V3MoC4 (space group P4/mmm, no. 123), on the lattice of V3CrC4 | LDA | computed electronic band gap: 0.00 eV
Mg4ZnHgAs4 (space group P3m1, no. 156), -4.5% uniaxial strain along [0001], other dimensions held | HSEsol | computed electronic band gap: 0.58 eV
TlAlPo2 (space group I4/mcm, no. 140), +3% biaxial strain in the (001) plane | HSEsol | computed electronic band gap: 0.51 eV
Ir2CoPdSi2 (space group P3m1, no. 156) | HSE06 | computed electronic band gap: 0.00 eV
Sn2Ge2SeSTe2 (space group Pm, no. 6), at 2 GPa | TM | computed electronic band gap: 0.18 eV
Ba2TlSbO6 (space group Fm-3m), -4.5% biaxial strain in the (001) plane | TASK | computed electronic band gap: 1.29 eV
MnNiN2 (space group I-42d) | r²SCAN | computed electronic band gap: 0.00 eV
SrMgPd2Si2 (space group P-3m1, no. 164) | HSE12 | computed electronic band gap: 0.00 eV
Sc4SbTeSeS (space group P2/m, no. 10) | HSE06 | computed electronic band gap: 0.00 eV
HfSe3 (space group P21/m, no. 11), -1% biaxial strain in the (001) plane | HSE06+D3(BJ) | computed electronic band gap: 0.83 eV [experiment: unstrained HfSe3 (ZrSe3 type, P21/m): optical gap 1.02 eV (diffuse reflectance spectroscopy)]
Ge2SiC (space group R-3m, no. 166), at 1.5 GPa | LDA | computed electronic band gap: 0.00 eV
chalcopyrite CuAlSe2 (space group I-42d), -0.5% uniaxial strain along [001] | vdW-DF3-opt2 | computed electronic band gap: 0.93 eV [experiment: unstrained CuAlSe2 (I-42d): band gap 2.65 eV]